Ag9InSnBi (space group P3m1, no. 156) by PBE -> atomic volume 19.9 Å³/atom
Fe2PtPd (space group I4/mmm, no. 139) by EAM (force field) -> elastic tensor component C44 91.55 GPa, Poisson's ratio (Voigt–Reuss–Hill average) 0.369, longitudinal acoustic velocity (polycrystalline average) 4.516 km s⁻¹, isotropic aggregate VS 2.055 km s⁻¹, Debye temperature from elastic constants 293.4 K
CoNiRhAl (space group I-4m2) by LAK -> density of states N(E) averaged over approximately EF ± 0.2 eV 0.636 states/eV per atom, average Fermi velocity 3.577 10⁵ m/s, degree of spin polarisation around EF -59.63 %, largest local magnetic moment (spin contribution) 1.937 μB
Ba2ZrTiO6 (space group P4/mmm, no. 123), input geometry: Pmm2, No. 25 by PBE -> relative total energy (P4/mmm phase taken as zero) 0.00 meV atom⁻¹
GeTiO4 (space group Cmmm, no. 65) by PBE (remark: without LO-TO splitting) -> highest phonon wavenumber at q = 0 (without LO–TO splitting) 772 cm^-1
WNb2C3 (space group P-3m1), -2% biaxial strain in the (0001) plane by PET-OMAD-S (machine-learned potential) -> atomic volume 10.6 Å³/atom
B2 HfPt (space group Pm-3m) by PBE -> atomic volume 18.6 Å³/atom; vs observed: volume 16.85 Å³/atom (diffraction)
CdS (space group P6_3mc, no. 186), in the CdSe lattice by HSE06@PBE -> calculated electronic band gap 1.77 eV; vs observed: unstrained CdS (hexagonal, P63mc): band gap 2.42 eV
CoAg (space group R-3m, no. 166), ferromagnetic (10-11) planes stacked antiferromagnetically by WC -> calculated electronic band gap 0.00 eV
BiAlSe3 (space group R3c) by PBE (remark: without LO-TO splitting) -> highest phonon wavenumber at q = 0 (without LO–TO splitting) 274 cm^-1
Ga2TeS (space group Fmmm), at 4 GPa by PBEsol -> a 6.334 Å, cell parameter along the b axis 10.25 Å, lattice parameter c 10.45 Å, density 5.853 g/cm3, average distance from each atom to its closest neighbor 2.588 Å, mean radius of the first coordination shell around the gallium site 2.829 Å
Cr2AlNbSe6 (space group R3, no. 146) by PBE -> net magnetization 0.40 μB/atom
MnPt3Ni2 (space group P2/m, no. 10) by PET-OMat-S (machine-learned potential) -> atomic volume 13.3 Å³/atom
SrTiO3 (space group P4mm, no. 99), -0.8% isotropic strain within the (001) plane by HSE06 (remark: doubtful: it includes the strain energy of another functional's geometry) -> strain energy Es 2.136 meV atom⁻¹
B2AlAsSb2 (space group P3m1) by PET-OMat-S (machine-learned potential) -> elastic tensor component C44 53.52 GPa
CoAuAg2 (space group Pmm2), spins alternating (001) planes by PBEsol -> density of states N(E) averaged over approximately EF ± 0.4 eV 0.925 states/eV per atom, largest local magnetic moment (spin contribution) 1.744 μB, energy relative to the ferromagnetically initialized state 12.74 meV per Co atom
BaTiTe3 (space group P6_3/mmc, no. 194), +1% isotropic strain within the (0001) plane by PBE -> density of states N(E) averaged over approximately EF ± 0.2 eV 0.462 states/eV per atom, strain energy Es 1.277 meV atom⁻¹, direction-averaged in-plane stress σip (positive for tension) 0.631 GPa
SrFe3Ge4O12 (space group C2, no. 5) by PBE+U -> largest local magnetic moment (spin contribution) 3.750 μB
Li6CdCl8 (space group Fm-3m, no. 225) by SevenNet-0 (machine-learned potential) -> longitudinal acoustic velocity (polycrystalline average) 4.520 km s⁻¹, isotropic aggregate VS 2.550 km s⁻¹, Debye temperature from elastic constants 317.5 K
spinel Y2CdS4 (space group Fd-3m, no. 227), +1.5% isotropic strain within the (001) plane by LDA -> average electron effective mass 0.20 m_0
Ti8CN7 (space group Cmmm, no. 65) by r2SCAN -> formation energy -1.88 eV/atom
Mo3WSe8 (space group Imm2, no. 44), ε_biax = +3.6% in the (010) plane, all other strains zero by PBE+D3(BJ) -> average electron effective mass 0.69 m_0
AuCu3Sn4 (space group C2, no. 5), -0.5% isotropic strain within the (001) plane by r2SCAN -> density of states N(E) averaged over approximately EF ± 0.4 eV 0.314 states/eV per atom, strain energy Es 0.443 meV atom⁻¹, direction-averaged in-plane stress σip (positive for tension) -0.732 GPa
BeZnSeTe (space group R3m, no. 160) by LDA -> formation energy -0.42 eV/atom
LiAgS (space group F-43m) by PBE -> average electron effective mass 0.12 m_0
Sr2ZrRuO6 (space group P4/mcc, no. 124) by LDA -> formation energy -2.95 eV/atom
Mg2SiO4 (space group Fd-3m), -0.8% uniaxial strain along [110] by PBEsol -> static relative permittivity 7.7; vs observed: unstrained Mg2SiO4 (forsterite, Pnma): static permittivity 6.3 (at 1 MHz)
PdNiSi2 (space group Pmn2_1, no. 31), applied [001]–[100] shear of +1.8% by r2SCAN -> density of states N(E) averaged over approximately EF ± 0.2 eV 0.291 states/eV per atom
Ba6Y2Cr4O15 (space group C2, no. 5) by r2SCAN -> net magnetization 0.00 μB/atom
Ga8P2As3Sb3 (space group P3m1) by PBEsol+D3(BJ) (remark: doubtful: it includes the strain energy of another functional's geometry) -> formation energy -0.13 eV/atom
Ta2O5 (space group Pbam, no. 55) by WC -> relative total energy (Pmmn phase taken as zero) 99.30 meV atom⁻¹
Cs2SnPbCl6 (space group P4/mmm, no. 123), +2% isotropic strain within the (001) plane by PBE -> atomic volume 37.0 Å³/atom